Simulation summary

| formula | symmetry | case | functional | remark | result | expt. |
|---|---|---|---|---|---|---|
| Cd4Zn4Se7Te | Pmm2 | +3% shear strain between [001] and [100] | PBEsol+D3 | - | average electron effective mass 0.07 m_0 | - |
| In2SnSe | Amm2, orthorhombic | - | hybrid DFT (HSE06) | - | calculated band-gap energy 0.00 eV | - |
| BaTiV2O8 | P-3m1, trigonal | - | DFT-PBEsol | - | bulk modulus 76 GPa | - |
| AgMnS2 | R3m | on the lattice of AgMnSe2 | DFT-PBEsol | - | density of states N(E) averaged over approximately E_F ± 0.2 eV 0.433 states/eV per atom; avg. Fermi velocity v_F 2.842 10⁵ m/s; spin polarisation near the Fermi level 96.10 %; largest local spin magnetic moment μ_spin 3.787 Bohr magnetons; MCA energy (positive for easy-axis anisotropy) 0.006 meV per atom; uniaxial magnetocrystalline anisotropy constant K_u (positive for easy axis) 0.047 MJ/m³ | - |
| hcp Ni | - | - | DFT-PBEsol | - | density 9.372 g/cm3; average nearest-neighbor distance 2.445 angstrom; length of lattice vector a 2.445 angstrom; length of lattice vector c 4.017 angstrom; average distance from the Ni site to its 12 nearest neighbors 2.450 angstrom | a = 2.49 Å (α, hcp); Ni (fcc, Fm-3m): density = 8.9 g/cm³ (298 K) |
| NaFeP | P4/nmm, tetragonal | at 1.5 GPa | rSCAN | - | density of states N(E) averaged over approximately E_F ± 0.2 eV 0.370 states/eV per atom | - |
| Fe5PtPdNi | Amm2, orthorhombic | -0.5% biaxial strain in the (001) plane | PBEsol+DMFT | - | largest persistent d-electron local moment in the paramagnet 2.234 Bohr magnetons; maximum short-time (τ = 0) d-shell moment 2.600 Bohr magnetons | - |
| V3WNi3Si5 | R3m, rhombohedral | - | DFT (r2SCAN) | doubtful: it includes the strain energy of another functional's geometry | formation enthalpy -0.12 eV atom⁻¹ | - |
| CI2Se4 | Pna21 | - | HSE06+D3 | - | average volume per atom 31.9 A^3/atom | - |
| Ga3AsTe3 | R3m, rhombohedral | - | DFT (LDA) | - | density of states N(E) averaged over approximately E_F ± 0.2 eV 0.271 states/eV per atom | - |
| YFe | P63/mmc, hexagonal | - | RPA@r2SCAN | - | formation enthalpy 0.15 eV atom⁻¹ | - |
| NaLi2YP2 | P-3m1, trigonal | on the lattice of NaLi2AcP2 | r2SCANh | - | calculated band-gap energy 1.34 eV | - |
| YTiBr6 | Fm-3m, cubic | - | SCAN+rVV10 | - | density of states N(E) averaged over approximately E_F ± 0.2 eV 0.757 states/eV per atom; spin polarisation near the Fermi level 100 %; largest local spin magnetic moment μ_spin 0.913 Bohr magnetons | - |
| HgCd3Se2Te2 | R3m, rhombohedral | - | r2SCANh | - | calculated E_g (direct) 0.707 eV | - |
| BaSrLaTaO6 | Cm | - | hybrid DFT (HSE06) | - | threshold energy for strong absorption (10 per micrometer) 5.940 eV; reflectance (589 nm) 10.88 %; refractive index at a wavelength of 589 nm 1.985; extinction coefficient at 589 nm 0.000; refractive index at a wavelength of 193 nm 2.852; extinction coefficient at 193 nm 0.496 | - |
| VTiTaB3 | Imm2, orthorhombic | - | DFT-PBEsol | - | density of states N(E) averaged over approximately E_F ± 0.2 eV 0.287 states/eV per atom | - |
| Si2BGe | C2/m, monoclinic | on the lattice of Si2CGe | LAK | doubtful: a label or description may not fit the structure that was computed | calculated band-gap energy 0.00 eV | - |
| Sn3Ge12Pb | P3m1 | - | MACE-MPA-0 (machine-learned potential) | - | lowest ω_opt(Γ) (< 0 if imaginary) 22.71 1/cm | - |
| Mg4Nb2Se9 | P63/m, hexagonal | - | MACE-MPA-0+D3(BJ) (machine-learned potential) | - | lowest ω_opt(Γ) (< 0 if imaginary) -119.0 1/cm | - |
| Co3CuAl4 | P4/mmm, tetragonal | +1.2% uniaxial strain along [100] | DFT (r2SCAN) | - | average volume per atom 11.7 A^3/atom | - |
| CoPt7 | Fm-3m, cubic | spins alternating (001) planes | DFT-PBEsol | doubtful | net spin moment 0.00 μ_B/atom | - |
| Sr2CuGaO3S | P4/nmm | +1.8% shear strain between [001] and [110] | hybrid DFT (HSE06) | - | calculated band-gap energy 2.04 eV | unstrained Sr2CuGaO3S (P4/nmm): band gap = 2.43 eV (powder, diffuse reflectance) |
| HfPdNiAl | F-43m, cubic | - | LDA (VWN) | doubtful: it includes the strain energy of another functional's geometry | relative energy E_rel (reference: P-3m1 structure) 42.01 meV per atom | - |
| L12 VPt3 | - | - | MEAM (force field) | - | bulk modulus 284 GPa | - |